DFT results

tetragonal InLiO (space group P4/mmm, #123)
functional: GGA-PBE
V/N: 13.8 Å^3/atom

rhombohedral AgAl₃ (space group R3̄m, #166)
functional: EAM (force field)
V/N: 16.6 Å^3/atom

rhombohedral NiCu₂Al (space group R3̄m, #166), [0001] axis strained uniaxially by +2.25%
functional: GGA-PBEsol
V/N: 12.1 Å^3/atom

trigonal SiS₂ (space group P3₂21, #154)
functional: MACE-MPA-0 (machine-learned potential)
V/N: 22.6 Å^3/atom
measured: SiS2 (I-42d): volume 21.34 Å³/atom (diffraction)

trigonal Te (space group P3₁21, #152), biaxially strained by +2% in the (0001) plane
functional: PBEsol+D3(BJ)
V/N: 30.7 Å^3/atom
measured: unstrained Te (P3121): volume 33.94 Å³/atom (diffraction)

CaPbZr2O6 (space group Pmm2), at 2.5 GPa
functional: GGA-PBE
V/N: 14.4 Å^3/atom

PbSn3Se8 (space group Cmmm)
functional: GGA-PBEsol
V/N: 28.2 Å^3/atom

anatase-type ZrO₂
functional: r²SCAN
V/N: 14.4 Å^3/atom
measured: ZrO2 (P21/c): volume 11.72 Å³/atom (diffraction)